Computed values

Q: What does DFT (PBEsol) give for Na2ZnSiS4 (space group I-4)?
A: The formation energy from the elements is -0.96 eV/atom.

Q: What does DFT (r2SCAN) give for F6 Na1 P1 (space group R-3)?
A: The formation energy from the elements is -2.93 eV/atom.

Q: What does DFT (LDA) give for Al1 Br4 Cd1 (space group P-3)?
A: The formation energy from the elements is -0.91 eV/atom.

Q: What does r2SCAN+rVV10 give for Cl1 O4 Ta1 (space group C2/m)?
A: The formation energy from the elements is -1.65 eV/atom.

Q: What does DFT (r2SCAN) give for Hf1 K2 Li2 Te4 (space group C2/m)?
A: The formation energy from the elements is -1.19 eV/atom.

Task: estimate the DFT (r2SCAN) result for Cu1 H2 Y1 (space group P-6m2).
Answer: formation energy from the elements -0.21 eV/atom

Q: What does r2SCAN+rVV10 give for Ca1 Hg1 Na2 (space group P4mm)?
A: The formation energy from the elements is -0.28 eV/atom.

Task: estimate the r2SCAN+rVV10 result for Ge1 Sr1 Zn1 (space group P6_3/mmc).
Answer: formation energy from the elements -0.64 eV/atom

Q: What does HSE06+D3 give for BiInSe3 (space group R-3m) (no spin)?
A: The formation energy from the elements is -0.52 eV/atom.

Task: estimate the DFT (r2SCAN) result for Zn14I2O21 (space group P-31m).
Answer: formation energy from the elements -1.17 eV/atom

Task: estimate the hybrid DFT (HSE06) result for rock-salt GaN (space group Fm-3m).
Answer: formation energy from the elements -0.08 eV/atom
As measured, GaN (P63mc) has a formation enthalpy of -160 kJ/mol, or -0.81 eV/atom (298 K, thermochemical tables).

Q: What does DFT (r2SCAN) give for LiYFeH6 (space group F-43m)?
A: The formation energy from the elements is -0.54 eV/atom.

Q: What does r2SCAN+rVV10 give for ThTi2O6 (space group P-31m)?
A: The formation energy from the elements is -3.65 eV/atom.
In experiments on ThTi2O6 (brannerite, C2/m), the formation enthalpy is -3095 kJ/mol, or -3.5642 eV/atom (drop solution calorimetry).

Task: estimate the DFT (r2SCAN) result for Cu2 Si1 Te4 Zn1 (space group Pmn2_1).
Answer: formation energy from the elements -0.23 eV/atom

Task: estimate the DFT (PBEsol) result for B1 Na3 O3 (space group P2_1/c).
Answer: formation energy from the elements -1.99 eV/atom

Q: What does PBE0 give for Br3 Li5 O1 (space group Immm)?
A: The formation energy from the elements is -1.74 eV/atom.

Q: What does DFT (r2SCAN) give for SrIrSb (space group P213)?
A: The formation energy from the elements is -0.70 eV/atom.

Task: estimate the DFT (r2SCAN) result for Ca3 Ga1 N1 (space group Pm-3m).
Answer: formation energy from the elements -0.71 eV/atom

Task: estimate the DFT (r2SCAN) result for B2 Cl1 K2 O10 Rb1 Si3 (space group P1).
Answer: formation energy from the elements -2.72 eV/atom

Task: estimate the DFT (PBEsol) result for Sr2PdSiC6 (space group R3m).
Answer: formation energy from the elements -0.34 eV/atom

Q: What does DFT (r2SCAN) give for Mg1 Pd2 Y2 (space group P4/mbm)?
A: The formation energy from the elements is -0.78 eV/atom.

Task: estimate the r2SCAN+rVV10 result for KPd2As2 (space group C2/m).
Answer: formation energy from the elements -0.50 eV/atom

Q: What does DFT (PBEsol) give for C1 Ca1 N2 (space group R-3m)?
A: The formation energy from the elements is -0.93 eV/atom.
In experiments on it, the formation enthalpy is -83.8 kcal/mol (298 K).

Task: estimate the optB86b-vdW result for WMoTe4 (space group P-6m2).
Answer: formation energy from the elements -0.15 eV/atom

Task: estimate the DFT (r2SCAN) result for La1 P6 Rh6 Sr4 (space group Im-3m).
Answer: formation energy from the elements -0.98 eV/atom

Q: What does DFT (r2SCAN) give for CsGaOBr2 (space group Pnma)?
A: The formation energy from the elements is -1.68 eV/atom.

Task: estimate the DFT (r2SCAN) result for Al2 Ca1 Pt2 (space group P4/nmm).
Answer: formation energy from the elements -1.10 eV/atom

Q: What does DFT (LDA) give for ThSb2 (space group P4/nmm)?
A: The formation energy from the elements is -0.81 eV/atom.

Task: estimate the DFT (r2SCAN) result for Sr2CuInO3S (space group P4/nmm).
Answer: formation energy from the elements -2.05 eV/atom

Task: estimate the DFT (r2SCAN) result for La1 O1 Sb1 Zn1 (space group P4/nmm).
Answer: formation energy from the elements -1.95 eV/atom

Task: estimate the r2SCAN+rVV10 result for Cs2Na2H3F (space group P4/nmm).
Answer: formation energy from the elements -0.95 eV/atom

Task: estimate the r2SCAN+rVV10 result for Ba2 I1 Zn2 (space group P6_3/mmc).
Answer: formation energy from the elements -0.83 eV/atom